CuMnAs (space group P4/nmm), biaxially strained by -2% in the (001) plane by CHGNet 0.3.0 (machine-learned potential) (remark: not the ground state) -> wavenumber of the lowest-lying optical phonon at the Brillouin zone centre (negative if imaginary) 53.96 cm-1
BaCd2S3 (space group Immm), on the lattice of BaSr2S3 by N12 (remark: without LO-TO splitting) -> ω$_{max}$(Γ) 215 cm-1
Au$_2$InSn (space group I$\bar{4}$m2) by DFT-PBEsol -> wavenumber of the lowest-lying optical phonon at the Brillouin zone centre (negative if imaginary) 33.91 cm-1
rhombohedral barium titanate (space group R3m), -0.8% strain applied along the [1$\bar{1}$00] axis by HSE06+BSE -> binding energy of the first direct exciton 0.410 eV, energy of the first bright exciton 3.658 eV, 589 nm refractive index with excitonic contributions included 2.453 [experimental value: unstrained BaTiO3 (P4mm): refractive index = 2.39 (single crystal, wavelength not explicitly stated)]
GeClI (space group Pnma) by r2SCAN+rVV10 (remark: without LO-TO splitting) -> ω$_{max}$(Γ) 298 cm-1
Y$_3$AuZn$_2$ (space group P$\bar{3}$m1) by PBEsol+U -> V/N 22.0 Å³/atom
SnGe$_4$Si (space group P3m1) by optB88-vdW (remark: doubtful: it includes the strain energy of another functional's geometry) -> ΔH$_f$ 0.08 eV atom⁻¹
SrMgPCl (space group P3m1) by DFT (r2SCAN) -> ΔH$_f$ -1.68 eV atom⁻¹
Ta$_2$Ti$_3$Ir (space group R$\bar{3}$m) by DFT (r2SCAN) -> a 5.293 angstrom, unit-cell parameter c 12.35 angstrom, mass density 11.61 g/cc, mean nearest-neighbour distance 2.711 angstrom, mean bond length at the Ta site for 16-fold coordination 3.088 angstrom
Ba2SbBr (space group R-3m) by DFT-PBEsol -> effective mass of electrons 0.38 m₀
B$_5$N$_2$PAs$_2$ (space group Cm) by DFT (LDA) -> effective mass of electrons 0.48 m₀
MgCdGe$_2$As$_4$ (space group I$\bar{4}$), at 3 GPa by hybrid DFT (HSE06) (remark: without LO-TO splitting) -> ω$_{max}$(Γ) 316 cm-1
C15 TaCo$_2$ by mBEEF -> density of states N(E) averaged over approximately E$_F$ ± 0.4 eV 0.931 states/eV per atom, DOS spin polarization near E$_F$ 19.07 %, maximum spin magnetic moment on a single atom 1.340 μB
Fr2Au6SeS3 (space group Cm) by DFT-PBEsol -> longitudinal wave velocity of the polycrystalline aggregate 1.488 km/s, isotropic aggregate V$_S$ 0.788 km/s, elastic-constant Debye temperature T$_D$ 84.72 K
TaAgCu$_4$ (space group F$\bar{4}$3m) by EAM (force field) -> wavenumber of the lowest-lying optical phonon at the Brillouin zone centre (negative if imaginary) 57.11 cm-1
Zn$_3$Cd$_2$In$_2$S$_8$ (space group F222) by DFT-PBEsol -> hole effective mass (harmonic mean over directions) 0.458 m₀, VRH shear modulus G 22.22 GPa, VRH-averaged elastic modulus E 58.43 GPa, maximum phonon frequency at Γ (simulation cell) 326.8 cm-1, excess enthalpy over a mechanical mixture of I$\bar{4}$m2 Zn$_5$In$_2$S$_8$ and I$\bar{4}$m2 Cd$_5$In$_2$S$_8$ 6.264 meV/atom, isotropic Poisson ratio (VRH) 0.315
Zr3AlC2 (space group P63/mmc), on the lattice of Ti3AlC2 by DFT (r2SCAN) -> density of states N(E) averaged over approximately E$_F$ ± 0.4 eV 0.368 states/eV per atom
CaCuO2 (space group P4/mmm), -2% uniaxial strain along [100] by DFT (r2SCAN) -> wavenumber of the lowest-lying optical phonon at the Brillouin zone centre (negative if imaginary) 125.4 cm-1
Ag$_2$ZnO$_2$ (space group Ibam) by DD-RSH-CAM -> computed direct band gap 2.427 eV
Ti$_2$S (space group P6$_3$/mmc) by DFT (r2SCAN) (remark: doubtful) -> bulk resistivity at room temperature 96.4 μΩ cm [experimental value: Ti2S (Pnnm): resistivity = 300 μΩ cm (293 K)]
RbPbH$_2$ (space group C2) by N12-SX -> computed band gap E$_g$ 2.04 eV
Sc$_2$SbSe (space group R$\bar{3}$m) by DFT-PBEsol -> density of states N(E) averaged over approximately E$_F$ ± 0.2 eV 0.482 states/eV per atom, Fermi velocity averaged over the Fermi surface 4.830 10⁵ m/s, VRH shear modulus G 45.82 GPa, VRH-averaged elastic modulus E 115.3 GPa, C$_{11}$ 133.0 GPa, C$_{12}$ 39.54 GPa
Zr$_5$TiO$_6$ (space group P$\bar{6}$) by rSCAN (remark: doubtful: it includes the strain energy of another functional's geometry) -> excess enthalpy over a mechanical mixture of P$\bar{6}$2m TiO and P$\bar{6}$2m ZrO 20.65 meV/atom
Ga4S4TeSe (space group Imm2) by DFT (LDA) (remark: doubtful) -> hole effective mass (harmonic mean over directions) 0.529 m₀
Cu$_2$MoBr$_6$ (space group R$\bar{3}$), biaxially strained by -2.4% in the (0001) plane by HSEsol -> total magnetic moment per atom 0.22 μB per atom
Mg$_2$SiO$_4$ (magnesium orthosilicate) (space group I$\bar{4}$2d) by DFT (r2SCAN) -> V/N 11.1 Å³/atom [experimental value: Mg2SiO4 (Pnma): volume = 10.34 Å³/atom (diffraction)]
CsKNaSb (space group P$\bar{3}$m1), -4.5% strain applied along the [11$\bar{2}$0] axis by PET-OMat-S (machine-learned potential) -> V/N 43.0 Å³/atom
LiMgSeCl (space group R3m) by DFT-PBEsol -> B$_0$ 31 GPa
ordered Mg$_{0.75}$Zn$_{0.25}$Se (space group P$\bar{4}$3m) by DFT (r2SCAN) -> computed direct band gap 2.805 eV
SiH$_3$Br (bromosilane) (space group Cmc2$_1$), at 2 GPa by HSE06+D3 -> a 6.779 angstrom, b 5.426 angstrom, unit-cell parameter c 8.232 angstrom, mass density 2.435 g/cc, mean nearest-neighbour distance 1.623 angstrom, minimum first-shell coordination distance d$_{min}$ of Br 2.240 angstrom
Ni$_2$CuIn (space group I$\bar{4}$m2) by DFT (r2SCAN) -> V/N 12.9 Å³/atom
MgZrCo$_4$ (space group F$\bar{4}$3m) by DFT (r2SCAN) (remark: without LO-TO splitting) -> ω$_{max}$(Γ) 322 cm-1